Computed values

With r²SCAN, we obtain for Zr4N3 (#12) a net magnetic moment of 0.00 μB per atom.
Calculations on Gd3Pd6Ga2 (Im-3m) with r²SCAN (remark: another defect is cheaper) yield an energy of the cheapest swap of two unlike atoms of 1.01 eV.
With r²SCAN+rVV10, we obtain for AuInI4 (I-4) a density of 5.83 g/cm³, an energy above competing phases of 55 meV/atom and a cohesive energy of 2.41 eV/atom.
Calculations on farringtonite Mg3(PO4)2 (ion: Ni2+, site: Mg) with NEVPT2 yield an energy of Ni²⁺'s ³T2 band of 0.88 eV, an energy of Ni²⁺'s ³T1(F) band of 1.53 eV and an energy of Ni²⁺'s ³T1(P) band of 3.18 eV.
With r²SCAN, we obtain for a (112) slab of Zr2AlSi2 (#71) a work function of 4.22 eV.
With r²SCAN, we obtain for polar LiOsO3 a largest atomic moment of 1.06 μB, a magnetisation of 0.00 T and a lead of parallel spins over the best other order of -246 meV per magnetic atom.
With r²SCAN, we obtain for a neutral N vacancy (V_N) in CaHf4N6 (#63) (at the N-rich extreme) a formation energy of 2.46 eV.
With r²SCAN+rVV10, we obtain for Cu2HgSnSe2S2 (#5) an elongation of the equilibrium shape of 1, a flatness of the equilibrium shape of 1.178, a share of the equilibrium shape on its main form of face of 21 %, a mean surface energy of the equilibrium shape of 0.53 J/m², a formation energy of a 5 nm particle of -0.258 eV per atom and a sphericity of the equilibrium shape of 0.95.
Calculations on MgCuIn (#216) with r²SCAN+rVV10 yield a volume of 19.7 Å³ per atom.
With r²SCAN, we obtain for Ti3TaC4 (#221) a net magnetic moment of 0.00 μB per atom.
Calculations on CoIr4 (#87) with r²SCAN yield a formation energy of 0.01 eV per atom.
Calculations on orthorhombic SrPbO3 (#62) with HSE06 yield a theoretical least direct gap of 1.42 eV and a theoretical band gap with spin-orbit coupling of 1.40 eV. Experimentally, it has a band gap of 1.76 eV (optical).
Calculations on meisserite (Na5UO2(HSO4)(SO4)3·H2O) with r²SCAN+rVV10 yield a formation energy of -1.95 eV per atom.
With r²SCAN, we obtain for L10 FeNi (#123) a mean energy of a set of vacancies of 1.89 eV.
Calculations on a (131) slab of Ba4P2O (#64) with the study of adsorption in HSE06 (starting from r²SCAN+rVV10's structures) yield an adsorption energy of CO by HSE06 of -0.96 eV.
Calculations on NdMg2Ag (#225) with r²SCAN yield a density of 5.51 g/cm³, an energy above competing phases of 124 meV/atom and a states at Fermi level of 0.38 per eV per atom.
Calculations on Cs3PO4 (Pnma) with r²SCAN yield a formation energy of -2.35 eV per atom. As measured, it has a formation enthalpy of -1909 kJ/mol (298 K).
Calculations on interstitial Ag (Ag_i) in Cd2Sn2SbAs3 (#5) with a hydrogen-like model (on r²SCAN+rVV10's band mass) (remark: a hydrogen-like estimate) yield a defect's donor level, below the conduction-band bottom of 0.00 eV and a defect's deepest level, from the nearer band edge of 0.00 eV.
With an estimate of Ce³⁺'s light (r²SCAN+U ΔSCF and a learned potential's force constants), we obtain for SrBrCl (#216) an estimated Stokes shift of Ce³⁺ of 0.09 eV and an estimated width of each of Ce³⁺'s two emission bands at 300 K of 114 meV.
With r²SCAN, we obtain for EuPd2Al3 (P6/mmm) (remark: the magnetic order is undecided) a net magnetic moment of 1.19 μB per atom.
With r²SCAN+rVV10, we obtain for hcp Cd (#194) a net magnetic moment of 0.00 μB per atom.
Calculations on the (101) surface of Fe2CoAl4 (I4/mmm) with RPBE yield an adsorption energy of H by RPBE of -0.65 eV, an adsorption energy of CH3 by RPBE of 0.45 eV and an adsorption energy of H less that of CH3 by RPBE of -1.10 eV.
With HSE06, as a correction to r²SCAN+rVV10, we obtain for a (010) slab of CsLaZnTe3 (#63) an ionisation energy by HSE06 of 3.49 eV and an electron affinity by HSE06 at the most stable face of 1.37 eV.
Calculations on TbPt2In (Pnma) with r²SCAN yield a shear modulus of 35 GPa and a Young's modulus of 96 GPa.